Simulation summary

InGa5ScSb7 (indium gallium scandium antimonide) [R3m], in the unit cell of InGa5AlSb7; DFT-r2SCAN (remark: without LO-TO splitting); highest zone-center phonon 266 cm-1
Sn2PtTe6 (tin platinum telluride) [P-3m1]; rVV10; formation energy -0.18 eV/atom
VSn2S3Se3 [R3], +1.2% biaxial strain parallel to (0001); optB86b-vdW; density of states within about 0.2 eV of the Fermi level 0.299 states/eV per atom
NbWSSe3 [P3m1], at p = 2 GPa; HISS; density of states within about 0.2 eV of the Fermi level 0.351 states/eV per atom
ordered AlP0.5Sb0.5 [Pmc21], +0.5% biaxial strain parallel to (001); DFT-r2SCAN; lattice constant a 4.121 Å; lattice constant b 7.151 Å; lattice constant c 6.738 Å; density 3.457 g/cm³; mean distance to the nearest neighbour 2.459 Å; shortest distance from Al to its first shell of neighbours 2.385 Å
Nb2Pb [I4/mmm]; DFT-HSE06; elastic Debye temperature 336.9 K
Mg3Zn3GeSe8 [C2/m]; DFT-PBEsol; density of states within about 0.4 eV of the Fermi level 0.292 states/eV per atom
Zr4GaGeC2 [P-6m2]; DFT-HSE06; calculated band gap 0.00 eV
ordered Ti2Ni2InSb0.5As0.5 [I-4]; DFT-PBEsol; elastic constant C13 90.93 GPa; elastic constant C33 239.8 GPa; elastic constant C44 70.35 GPa; Poisson's ratio (Hill average) 0.278; longitudinal speed of sound in a polycrystal 5.722 km/s; transverse speed of sound in a polycrystal 3.174 km/s
Pb2ZnSSe2 [P-3m1]; DFT-r2SCAN; calculated band gap 0.22 eV
HfAg5 [P-62m]; DFT (LDA); volume 16.6 Å³/atom
CaPdTe [P-6m2]; rev-vdW-DF2 (remark: without LO-TO splitting); highest zone-center phonon 180 cm-1
LiCuSc2S4 (lithium copper scandium sulfide) [I-42m]; HSE12; lowest optical phonon at the zone centre (negative if imaginary) 81.88 cm⁻¹
InGa5As6 (indium gallium arsenide) [P3m1]; DFT-r2SCAN; lowest optical phonon at the zone centre (negative if imaginary) 35.51 cm⁻¹; mean lattice thermal conductivity at 300 K 20.86 W/(m K); lattice thermal conductivity across the c axis at 300 K 24.17 W/(m K); mean lattice thermal conductivity at 300 K with a single isotope of each element 21.18 W/(m K)
MgLu2O4 (magnesium lutetium oxide) [Imma]; PET-OMAD-S (machine-learned potential); lowest optical phonon at the zone centre (negative if imaginary) -38.37 cm⁻¹
intermetallic BaRhZn2 [R-3m]; DFT-r2SCAN; volume 23.5 Å³/atom
InGa3P3Sb [P3m1], at 3 GPa; DFT-PBEsol; volume 22.5 Å³/atom
Cd4BeSeTe4 [R3m]; PET-OMat-S (machine-learned potential); elastic constant C44 13.72 GPa; Poisson's ratio (Hill average) 0.329; longitudinal speed of sound in a polycrystal 3.309 km/s; transverse speed of sound in a polycrystal 1.669 km/s; elastic Debye temperature 175.0 K
Cs3TlCl4 (cesium thallium chloride) [I4/mmm]; DFT-PBEsol; hole mass (harmonic mean over directions) 0.809 m_e; shear modulus (Hill average) 6.85 GPa; Young's modulus (Hill average) 18.02 GPa; elastic constant C11 36.87 GPa; elastic constant C12 5.69 GPa; elastic constant C13 6.24 GPa
MgO [P42/mnm]; SOGGA; volume 12.4 Å³/atom [lab value: MgO (Fm-3m): volume = 9.35 Å³/atom (300 K, diffraction)]
ordered Cs0.5Rb0.5LiHgS2 [Cmm2]; DFT-PBEsol; bulk modulus 21 GPa
Ga5N2As2Sb [R3m], -1% biaxial strain parallel to (0001); DFT-r2SCAN; lattice constant a 3.715 Å; lattice constant c 47.02 Å; density 5.745 g/cm³; mean distance to the nearest neighbour 2.172 Å; shortest distance from As to its first shell of neighbours 2.344 Å; longest distance from As to its first shell of neighbours 2.471 Å
K2ZnGeCl6 [R3]; DFT-HSE06; formation energy -1.46 eV/atom
Li4ZrS4 (lithium zirconium sulfide) [I-42m]; HSE12s (remark: without LO-TO splitting); highest zone-center phonon 465 cm-1
HfO2 [Pca21]; DFT-HSE06; calculated smallest direct gap 6.351 eV [lab value: HfO2 (phase not stated): smallest direct gap = 5.9 eV]
SrMnGe (strontium manganese germanide) [P4/nmm], [001] axis strained uniaxially by +1%; AM05; calculated band gap 0.00 eV
Zr3S4Se2 [P3m1]; rVV10; calculated band gap 0.53 eV
intermetallic ScAgGa [P-6m2]; DFT (LDA); volume 17.3 Å³/atom
ordered Cd0.25Zn0.75Se0.75Te0.25 [P3m1], [11-20] axis strained uniaxially by +1.5%; WC; volume 25.1 Å³/atom
Cd4Zn2Se5Te [P3m1], at 1.5 GPa; DFT-r2SCAN; volume 27.0 Å³/atom
In2Ga2Al3Sb7 (indium gallium aluminum antimonide) [R3m]; DFT-HSE06; calculated smallest direct gap 0.595 eV
CaF2 [Pnma]; DFT-r2SCAN (remark: without LO-TO splitting); highest zone-center phonon 428 cm-1 [lab value: CaF2 (fluorite, Fm-3m): highest zone-centre phonon = 320 cm⁻¹ (Raman spectroscopy)]